Al1 In1 N4 Sc2 (Pmma, No. 51), m/n superlattice, m = 2, n = 2; PBEsol; volume: 11.0 Å³ per atom
ordered InSe<sub>0.5</sub>S<sub>0.5</sub>, ultrathin sheet, bilayer, 0° twist, Se at the hollow site; PBE+D3(BJ); binding energy of the two layers: 0.292 J/m²
Pb1 S1 Se1 Sn1 (P3m1, No. 156), m/n superlattice, m = 1, n = 1; PET-MAD-S 1.6 (machine-learned potential); elastic constant C44: 18.53 GPa; highest zone-centre vibration of the computed cell: 201.3 cm⁻¹
Co3 Ir1 (P6<sub>3</sub>/mmc, No. 194); PBEsol; net magnetic moment: 1.34 μB per atom
Co2Pt2CuNi (Pmm2), 1 + 1 superlattice; LDA; spin polarisation near the Fermi level: -57.71 %; largest spin moment on one atom: 1.860 μB
ordered Sr<sub>0.5</sub>Ca<sub>0.5</sub> (Pmmn, No. 59), m/n superlattice, m = 2, n = 2; PET-OMat-S (machine-learned potential); volume: 48.2 Å³ per atom
alpha-ThSi2-type SrSi<sub>2</sub>; revPBE+D3(BJ) (remark: doubtful: it includes the strain energy of another functional's geometry); formation energy: -0.42 eV per atom [experiment: formation enthalpy = -120.9 kJ/mol, or -0.4177 eV/atom (298 K, Knudsen effusion mass spectrometry and weight loss)]
ordered PtGe<sub>0.5</sub>Si<sub>0.5</sub> (Pmc2<sub>1</sub>, No. 26); PET-MAD-S 1.6 (machine-learned potential); formation energy: -0.56 eV per atom
Al2SbAs (P-4m2), 2 + 2 superlattice; HSE06@PBE; theoretical band gap: 1.75 eV
O3 Sc1 Y1 (P3m1, No. 156), m/n superlattice, m = 1, n = 1; PBE; theoretical band gap: 3.72 eV [experiment: O3 Sc1 Y1 (phase not stated): band gap = 5.8 eV (film, co-sputtered on Ge)]
Ge1 Hg2 N4 Si1 (P3m1, No. 156), m/n superlattice, m = 1, n = 1; PBE; theoretical band gap: 0.00 eV
KLaHfSnO6 (P4mm), 1 + 1 superlattice; PBEsol; density: 7.034 g/cm³; mean distance to the nearest neighbour: 2.188 Å; lattice constant a: 4.064 Å; lattice constant c: 8.164 Å; mean distance from Sn to its 6 nearest neighbours: 2.049 Å; mean distance from Hf to its 6 nearest neighbours: 2.050 Å
Al2 Ge1 Si1 Y1 (P3m1, No. 156), m/n superlattice, m = 3, n = 3; PET-OMat-S (machine-learned potential); formation energy: -0.40 eV per atom
Ag5 Cu1 Sn2 (Pmm2, No. 25); PW91 (remark: doubtful: it includes the strain energy of another functional's geometry); formation energy: 0.02 eV per atom
CdNiS2 (P3m1); LDA (remark: doubtful: it relaxed to a cell whose proportions differ from the given one's by over 8%); formation energy: -0.42 eV per atom
Al1 Cd1 In1 S4, ultrathin sheet, bilayer, parallel stacking, S over S; HSE06@PBE (remark: doubtful); electron affinity: 3.86 eV
Al1 B1 Ga2 P4 (Pm, No. 6); PBE; hole mass (harmonic mean over directions): 0.306 m_e
Hg2 Pb1 S2 Te2 Zn1 (P3m1, No. 156), m/n superlattice, m = 1, n = 1; PET-MAD-S 1.6 (machine-learned potential); formation energy: -0.33 eV per atom
ordered W<sub>0.5</sub>Mo<sub>0.5</sub>S<sub>2</sub> (P-6m2, No. 187); PET-OMAD-S+D3(BJ) (machine-learned potential); formation energy: -1.06 eV per atom
Bi1 In2 Sb1 Se4 (C2/m, No. 12); PBEsol; formation energy: -0.33 eV per atom
Bi1 O6 Pb1 Sr1 Ta1 (Cm, No. 8), m/n superlattice, m = 1, n = 1; PBEsol; volume: 16.5 Å³ per atom
1T-SnSSe; PBEsol+D3(BJ); elastic constant C44: 15.27 GPa; Poisson's ratio (Hill average): 0.268
Hf1 O8 Sn2 Zr1 (P2<sub>1</sub>, No. 4), m/n superlattice, m = 2, n = 2; r2SCAN; mean distance from Hf to its 6 nearest neighbours: 2.081 Å; mean distance from Zr to its 6 nearest neighbours: 2.105 Å
Ge2 Si2 Ti1 V1 (P2, No. 3), m/n superlattice, m = 2, n = 2; PBE; formation energy: -0.36 eV per atom
S2 Sr1 (I4/mmm, No. 139); PBEsol; hole mass (harmonic mean over directions): 0.815 m_e
Ca1 Cl4 Pb1 (R-3m, No. 166), m/n superlattice, m = 1, n = 1; PBEsol; shear modulus (Hill average): 13.18 GPa; Young's modulus (Hill average): 35.89 GPa; Poisson's ratio (Hill average): 0.362; longitudinal speed of sound in a polycrystal: 3.829 km/s; transverse speed of sound in a polycrystal: 1.782 km/s; elastic Debye temperature: 201.8 K
Sc2ZrAs2SeS (Pmmm), 1 + 1 superlattice; PBEsol; formation energy: -1.32 eV per atom
Br1 In2 P1 (Pmn2<sub>1</sub>, No. 31); revTPSS (remark: doubtful: it includes the strain energy of another functional's geometry); formation energy: -0.21 eV per atom
Se1 Te1 W1, ultrathin sheet; rev-vdW-DF2; formation energy: -0.19 eV per atom
ordered Hf<sub>1.5</sub>Zr<sub>1.5</sub>O (P321, No. 150), m/n superlattice, m = 1, n = 1; PBEsol; density: 10.24 g/cm³; mean distance to the nearest neighbour: 2.232 Å; lattice constant a: 5.546 Å; lattice constant c: 5.118 Å; mean distance from Zr to its 2 nearest neighbours: 2.261 Å; mean distance from Hf to its 2 nearest neighbours: 2.215 Å
Ba1 O6 Sn1 Sr1 Zr1 (P4/mmm, No. 123), m/n superlattice, m = 2, n = 2; MACE-MPA-0+D3(BJ) (machine-learned potential); shear modulus (Hill average): 87.18 GPa; Young's modulus (Hill average): 218.6 GPa; elastic constant C11: 290.4 GPa; elastic constant C12: 78.04 GPa; elastic constant C13: 76.04 GPa; elastic constant C33: 291.7 GPa
Nb1 O8 Sc2 Ta1 (P2, No. 3), m/n superlattice, m = 1, n = 1; MACE-MPA-0 (machine-learned potential); shear modulus (Hill average): 65.41 GPa; Young's modulus (Hill average): 173.0 GPa; highest zone-centre vibration of the computed cell: 789.7 cm⁻¹; Poisson's ratio (Hill average): 0.322; longitudinal speed of sound in a polycrystal: 6.638 km/s; transverse speed of sound in a polycrystal: 3.399 km/s